crystal, space group, system, functional, result, experimental value
monoclinic Co2Mn2O5(OH)3, Pm, -, r2SCAN+rVV10, volume 7.6 Å³/atom, -
MnBr2, Pn-3m, -, r2SCAN+U+rVV10, formation energy -1.03 eV/atom, MnBr2 (P-3m1): formation enthalpy -91 kcal/mol (298 K)
hexagonal PaAu2 intermetallic, P6/mmm, -, r2SCAN, density 16.56 g/cm³; energy above competing phases -181 meV/atom; cohesive energy 5.00 eV/atom; states at Fermi level 0.33 per eV per atom, -
hexagonal CsBaAg4 intermetallic, P6/mmm, spin polarisation off, r2SCAN, bulk modulus 25 GPa, -
orthorhombic beryllium manganese chloride (BeMnCl4), Cmcm, -, r2SCAN+U, density 2.65 g/cm³; energy above competing phases 50 meV/atom, -
orthorhombic manganese iron oxide (MnFeO3), Pnma, -, r2SCAN+rVV10, density 4.83 g/cm³; cohesive energy 5.27 eV/atom, "MnFeO3 (bixbyite, Ia-3): density 4.945 g/cm³"
MgC2, P42/mnm, -, PBE, magnetic moment 0.00 μB/atom, -
KCuHfSe3, Cmcm, -, r2SCAN+rVV10, volume 23.4 Å³/atom, -
monoclinic LaYSi2O7, C2, -, "PET-MAD, Reuss's bound at 300 K (on a structure that the potential relaxed and DFT didn't)", Reuss bulk modulus at 300 K by a learned potential 118 GPa, -
monoclinic calcium iridium palladium silicide (Ca2Ir2PdSi), C2/m, -, r2SCAN, formation energy -0.74 eV/atom, -
brownmillerite Ca2Co2O5, Ima2, -, r2SCAN+U, size of the spin polarisation at Fermi level 79 %, -
Cs2ZrF6, P-3m1, -, r2SCAN+rVV10, volume 18.9 Å³/atom, volume 19.81 Å³/atom (diffraction)
hexagonal ordered Sc2Ga0.5Al0.5, P-6m2, -, PBE, largest atomic moment 0.11 μB; magnetisation 0.05 T; size of the spin polarisation at Fermi level 20 %; lead of parallel spins over the best other order 1 meV per magnetic atom, -
CuSi2P3, Imm2, -, r2SCAN, energy given off on taking up O2 8.57 eV per molecule; mass that the first step takes up as O2 30.1 %, -
rhombohedral Mg5PbBi2 intermetallic, R-3m, -, r2SCAN, magnetic moment 0.00 μB/atom, -
Ti3NH4, R-3m, -, r2SCAN, magnetic moment 0.00 μB/atom, -